DFT results

Measurements on unstrained Fe0.8Ni0.2 (alloy) find a saturation moment per atom of 2.22 μB. PBEsol predicts that orthorhombic Fe₄Ni (space group Fmmm) (under biaxial strain of -2% in the (001) plane) has a net moment of 1.85 μB per atom.
In experiments on SrRuO3 (Pnma), the volume is 12.08 Å³/atom (diffraction). PBE gives SrRuO3 (space group I4/mcm) a volume of 12.4 Å³ per atom.
HSE06@PBE gives double perovskite Sr₂ZnWO₆ (space group P2₁/c) (+1.5% uniaxial deformation along [010], cell otherwise fixed) a computed band gap of 4.98 eV.
vdW-DF gives trigonal CdZrCSe (space group P3m1) a computed smallest direct gap of 1.131 eV.
MACE-MPA-0 (machine-learned potential) gives orthorhombic MgMn₃F₈ (space group Immm) a shear modulus (Hill average) of 29.96 GPa, a Young's modulus (Hill average) of 80.36 GPa, a Poisson's ratio (Hill average) of 0.341, a longitudinal speed of sound in a polycrystal of 5.939 km/s, a transverse speed of sound in a polycrystal of 2.917 km/s and an elastic Debye temperature of 410.6 K.
LDA gives tetragonal MgSnS₂ (space group P4/nmm) a mean electron mass of 0.57 electron masses.
PBEsol predicts that tetragonal Zn₃STe₂ (space group I4/mmm) has a density of states within about 0.2 eV of the Fermi level of 0.256 states/eV per atom.
PET-OMAD-S (machine-learned potential) gives tetragonal Ba₂InNbO₆ (space group P4/mmm) an elastic constant C44 of 70.83 GPa.
PBEsol gives monoclinic CaMgZn₄As₄ (space group P2/m) (under biaxial strain of -2.4% in the (001) plane) a lattice constant a of 6.636 Å, a lattice constant b of 3.987 Å, a lattice constant c of 7.155 Å, a density of 5.488 g/cm³, a mean distance to the nearest neighbour of 2.549 Å and a shortest distance from Zn to its first shell of neighbours of 2.457 Å.
LAK predicts that tetragonal NbMoNi₄Al₂ (space group P4/mmm) has a density of states within about 0.2 eV of the Fermi level of 0.505 states/eV per atom.
PBEsol gives tetragonal BaSrTi₂O₆ (space group I4mm) (+4.5% uniaxial strain parallel to [100]) a lattice constant c of 7.801 Å, a density of 5.534 g/cm³, a mean distance to the nearest neighbour of 2.113 Å and a mean transverse strain of -1.161 %.
PET-OMAD-S (machine-learned potential) gives tetragonal Ba₂PbSnO₆ (space group P4/mmm) (-1% uniaxial strain parallel to [110]) a volume of 14.8 Å³ per atom.
MACE-MPA-0 (machine-learned potential) predicts that CaBGeP (space group P4/nmm) has an energy of formation of -0.32 eV per atom.
PBE predicts that Na2LiCo3O6 (space group C2/m) (+3% biaxial strain in the (001) plane) has a lattice constant a of 13.53 Å, a lattice constant b of 2.993 Å, a lattice constant c of 5.946 Å, a density of 4.719 g/cm³, a mean distance to the nearest neighbour of 2.027 Å and a shortest distance from O to its first shell of neighbours of 1.937 Å.
In the lab, YPt3 (Pm-3m) shows a volume of 16.93 Å³/atom (diffraction). SevenNet-0 (machine-learned potential) gives L12 YPt₃ a volume of 17.6 Å³ per atom.
PBE predicts that orthorhombic SnGeO₄ (space group Pmn2₁) has a computed band gap of 1.05 eV.